Computed values

Sc₃Ni₂Zn in No. 123; r²SCAN; D(E) averaged from about 0.2 eV below to about 0.2 eV above E_F: 0.596 states/eV per atom
ScRh₂Si₂ in No. 139; HSE; D(E) averaged from about 0.2 eV below to about 0.2 eV above E_F: 0.333 states/eV per atom
Ti2MoNbC4 in P4mm; HSE; D(E) averaged from about 0.2 eV below to about 0.2 eV above E_F: 0.258 states/eV per atom
MgCdPt₂In₂ in No. 115, (001) plane strained biaxially by +2%; HSEsol; D(E) averaged from about 0.2 eV below to about 0.2 eV above E_F: 0.375 states/eV per atom; average in-plane stress (σ_xx + σ_yy)/2 (tensile > 0): 2.092 GPa
ZrNi₅ in No. 65, ε_[010] = +1.6%, uniaxial; HSE; D(E) averaged from about 0.2 eV below to about 0.2 eV above E_F: 0.402 states/eV per atom; E(ε) − E(0): 1.314 meV atom⁻¹; uniaxial normal stress (compression negative): 2.240 GPa
BaCaAg2Sn2 in Imm2, -1.5% biaxial strain in the (100) plane; HSE; D(E) averaged from about 0.2 eV below to about 0.2 eV above E_F: 0.220 states/eV per atom; E(ε) − E(0): 3.268 meV atom⁻¹; average in-plane stress (σ_xx + σ_yy)/2 (tensile > 0): -1.267 GPa
TaMo₂S₂Se₄ in No. 156; HISS+SOC; D(E) averaged from about 0.2 eV below to about 0.2 eV above E_F: 0.346 states/eV per atom
YAsTe in P4/nmm, at 1.5 GPa; AM05; D(E) averaged from about 0.2 eV below to about 0.2 eV above E_F: 0.339 states/eV per atom
TiIrAl₅ in No. 123; GGA-PBEsol; D(E) averaged from about 0.2 eV below to about 0.2 eV above E_F: 0.441 states/eV per atom; Voigt–Reuss–Hill shear modulus: 68.12 GPa; aggregate Young's modulus Y (VRH): 173.1 GPa; elastic stiffness coefficient c11: 233.1 GPa; elastic stiffness coefficient c12: 52.56 GPa; elastic stiffness coefficient c13: 84.53 GPa
tetragonal perovskite SRO in No. 140, ε_[001] = +2%, uniaxial; HSE; D(E) averaged from about 0.2 eV below to about 0.2 eV above E_F: 0.165 states/eV per atom; electron spin polarization in an energy window around E_F: -99.81 %; maximum atom-resolved spin moment: 1.254 μ_B; E(ε) − E(0): 3.354 meV atom⁻¹; uniaxial normal stress (compression negative): 4.548 GPa; vs experiment: unstrained SrRuO3 (Pnma): ordered moment 1.4 μB (for Ru, neutron powder diffraction)
Ti₂CoGa in No. 216; OFR2; D(E) averaged from about 0.2 eV below to about 0.2 eV above E_F: 0.723 states/eV per atom; average band velocity magnitude at E_F: 1.672 10⁵ m/s; electron spin polarization in an energy window around E_F: 98.00 %; maximum atom-resolved spin moment: 1.164 μ_B
Ga₂Si in No. 12; LDA; D(E) averaged from about 0.2 eV below to about 0.2 eV above E_F: 0.372 states/eV per atom
strontium disilicide (SrSi₂) in No. 129; LDA; D(E) averaged from about 0.2 eV below to about 0.2 eV above E_F: 0.599 states/eV per atom
In₂Au₂Sn in No. 164; LDA (remark: doubtful); D(E) averaged from about 0.2 eV below to about 0.2 eV above E_F: 0.385 states/eV per atom
MnRu₃Ga₂ in No. 164; r²SCAN+rVV10; D(E) averaged from about 0.2 eV below to about 0.2 eV above E_F: 0.596 states/eV per atom; electron spin polarization in an energy window around E_F: 34.60 %; maximum atom-resolved spin moment: 3.206 μ_B
MoRuCu in No. 107, keeping the TaRuCu lattice; r²SCAN-L; D(E) averaged from about 0.2 eV below to about 0.2 eV above E_F: 1.224 states/eV per atom; average band velocity magnitude at E_F: 2.072 10⁵ m/s
Ge₂SiC in No. 115, +2.25% strain along [110], no Poisson relaxation; GGA-PBEsol; D(E) averaged from about 0.2 eV below to about 0.2 eV above E_F: 0.068 states/eV per atom; E(ε) − E(0): 4.553 meV atom⁻¹; uniaxial normal stress (compression negative): 4.030 GPa
ZrTaSeTe₃ in No. 156; r²SCAN+D3(BJ); D(E) averaged from about 0.2 eV below to about 0.2 eV above E_F: 0.478 states/eV per atom
TiV₂ in No. 139; HSE; D(E) averaged from about 0.2 eV below to about 0.2 eV above E_F: 0.887 states/eV per atom; average band velocity magnitude at E_F: 3.454 10⁵ m/s; Voigt–Reuss–Hill shear modulus: 49.00 GPa; aggregate Young's modulus Y (VRH): 133.5 GPa; elastic stiffness coefficient c11: 273.6 GPa; elastic stiffness coefficient c12: 90.07 GPa
Ca₂Pd₃Zn in No. 166; r²SCAN+SOC; D(E) averaged from about 0.2 eV below to about 0.2 eV above E_F: 0.297 states/eV per atom
MgZn₂Ir in No. 225; optB88-vdW; D(E) averaged from about 0.2 eV below to about 0.2 eV above E_F: 0.375 states/eV per atom; average band velocity magnitude at E_F: 8.304 10⁵ m/s
Ta2Pd in P4/nmm, at 2 GPa; r²SCAN+rVV10+SOC; D(E) averaged from about 0.2 eV below to about 0.2 eV above E_F: 0.783 states/eV per atom
Nb₅Cu in No. 65; r²SCAN+rVV10; D(E) averaged from about 0.2 eV below to about 0.2 eV above E_F: 1.018 states/eV per atom
Ag₃Cu₂In in No. 187; HSE; D(E) averaged from about 0.2 eV below to about 0.2 eV above E_F: 0.234 states/eV per atom
fluorite-type CoSi2 in Fm-3m, +2% biaxial strain in the (110) plane; r²SCAN; D(E) averaged from about 0.2 eV below to about 0.2 eV above E_F: 0.336 states/eV per atom; average band velocity magnitude at E_F: 7.529 10⁵ m/s; orientationally averaged unscreened plasma frequency: 6.430 eV; (ρλ)_avg over directions: 9.485 10⁻¹⁶ Ω m²; E(ε) − E(0): 9.788 meV atom⁻¹; average in-plane stress (σ_xx + σ_yy)/2 (tensile > 0): 5.752 GPa; vs experiment: unstrained CoSi2 (Fm-3m): plasma energy 5.8 eV (optical)
ZnNiP in No. 139; HSE; D(E) averaged from about 0.2 eV below to about 0.2 eV above E_F: 0.168 states/eV per atom
Ta₂WTiC₂ in No. 6; r²SCAN; D(E) averaged from about 0.2 eV below to about 0.2 eV above E_F: 0.267 states/eV per atom; orientationally averaged unscreened plasma frequency: 2.634 eV; (ρλ)_avg over directions: 27.65 10⁻¹⁶ Ω m²
BaLaPt₂Bi₂ in No. 164; HSE; D(E) averaged from about 0.2 eV below to about 0.2 eV above E_F: 0.282 states/eV per atom
TaWN in No. 157; GGA-PBEsol; D(E) averaged from about 0.2 eV below to about 0.2 eV above E_F: 0.506 states/eV per atom; Voigt–Reuss–Hill shear modulus: 145.5 GPa; aggregate Young's modulus Y (VRH): 379.9 GPa; elastic stiffness coefficient c11: 500.4 GPa; elastic stiffness coefficient c12: 205.1 GPa; elastic stiffness coefficient c13: 265.9 GPa
AgInSn₂ in No. 123; BLYP; D(E) averaged from about 0.2 eV below to about 0.2 eV above E_F: 0.415 states/eV per atom; average band velocity magnitude at E_F: 9.200 10⁵ m/s
Sc₂ZrZn₃ in No. 123; HSE; D(E) averaged from about 0.2 eV below to about 0.2 eV above E_F: 0.517 states/eV per atom
LaSc₂Zn in No. 99; HSE; D(E) averaged from about 0.2 eV below to about 0.2 eV above E_F: 1.188 states/eV per atom; average band velocity magnitude at E_F: 1.907 10⁵ m/s; elastic stiffness coefficient c11: 78.21 GPa; elastic stiffness coefficient c12: 24.26 GPa; elastic stiffness coefficient c13: 43.78 GPa; elastic stiffness coefficient c33: 66.83 GPa